Ti2NbVN4 (space group R3m) | MACE-MPA-0 (machine-learned potential) | K_0 254 GPa
magnesium cadmium indium oxide (MgCdIn₄O₈) (space group F4̄3m) | MACE-MPA-0 (machine-learned potential) | K_0 125 GPa
intermetallic Au₃In₂Sn (space group C2/m) | PET-OMat-S (machine-learned potential) | K_0 46 GPa
hafnium titanium nitride (Hf₃TiN₄) (space group Pm3̄m) | PBE | K_0 271 GPa
manganese (space group Fm3̄m) | PBEsol | K_0 312 GPa; vs lab value: Mn (I-43m): bulk modulus = 123.56 GPa (298 K)
intermetallic TiTaAl₆ (space group Cmmm) | PET-MAD-S 1.6 (machine-learned potential) | K_0 112 GPa
Ga₄Te₃S (space group P3m1) | PBE+D3 | K_0 26 GPa
Zr₂SiN₄ (space group Fd3̄m) | r2SCAN | K_0 241 GPa
silver tungsten oxide (AgW₂O₆) (space group Fm3̄m) | PET-OMAD-S (machine-learned potential) | K_0 235 GPa
aluminum tantalate (space group Cmmm) | SevenNet-l3i5 (machine-learned potential) | K_0 213 GPa
trigonal Te (space group P3121) | r2SCAN (remark: doubtful: it relaxed to a cell whose proportions differ from the given one's by over 8%) | K_0 17 GPa; vs lab value: bulk modulus = 23 GPa (measurement temperature between 1 and 300 K)
lead tin selenide (Pb₃SnSe₄) (space group Cmmm) | GFN1-xTB (tight binding) | K_0 99 GPa
Ir₃Ti₃GeSi₂ (space group P6̄2m) | MACE-MPA-0 (machine-learned potential) | K_0 193 GPa
Al3GaP4 (space group P-43m) | PBE | K_0 81 GPa
GaLaB₂O₆ (space group R3) | PBE | K_0 101 GPa
intermetallic CoPtPdAg (space group Pmmm) | EAM (force field) | K_0 206 GPa
Al₂GaBAs₄ (space group Cm) | SevenNet-l3i5 (machine-learned potential) | K_0 65 GPa
Al3NPAs (space group Imm2) | PET-MAD-S 1.6 (machine-learned potential) | K_0 101 GPa
intermetallic Sr₂Pd₅Cd₅ (space group P6̄m2) | PBEsol | K_0 85 GPa
indium gallium antimonide (InGaSb₂) (space group P3m1) | SevenNet-l3i5 (machine-learned potential) | K_0 35 GPa
InGa3Se4 (space group P3m1) | PET-MAD-S 1.6+D3(BJ) (machine-learned potential) | K_0 32 GPa
ZrSrO₂Se (space group P4/mmm) | PBE | K_0 100 GPa
calcium telluride (space group P6₃/mmc) | MACE-MPA-0 (machine-learned potential) | K_0 28 GPa; vs lab value: CaTe (Fm-3m): bulk modulus = 41.8 GPa (high-pressure X-ray diffraction)
HfGeO4 (space group Pmn21) | CHGNet 0.3.0 (machine-learned potential) | K_0 208 GPa; vs lab value: HfGeO4 (I41/a): bulk modulus = 242 GPa
cobalt palladium silicide (CoPd₃Si₄) (space group Pm) | PET-OMat-S (machine-learned potential) | K_0 153 GPa
B2 MoW | PBEsol | K_0 302 GPa
intermetallic Fe₃Co₂Pt (space group P4/mmm) | MACE-MPA-0 (machine-learned potential) | K_0 192 GPa
magnesium germanide (space group Fm3̄m), lattice fixed to that of Mg₂Sn | PET-MAD-S 1.6+D3(BJ) (machine-learned potential) | K_0 28 GPa; vs lab value: unstrained Mg2Ge (Fm-3m): bulk modulus = 54.6 GPa (single crystal, from measured single-crystal elastic constants)
zirconium disulfide (space group P6₃mc) | PBE+D3(BJ) | K_0 39 GPa; vs lab value: ZrS2 (P-3m1): bulk modulus = 32.7 GPa (powder, synchrotron XRD without pressure medium)
molybdenum tungsten telluride (MoWTe₄) (space group P6̄m2) | rVV10 | K_0 40 GPa
Pb₅SSe₄ (space group R3̄m) | PET-OMat-S (machine-learned potential) | K_0 45 GPa
Al₃Ga₂N₂As₃ (space group R3m) | PET-MAD-S 1.6 (machine-learned potential) | K_0 95 GPa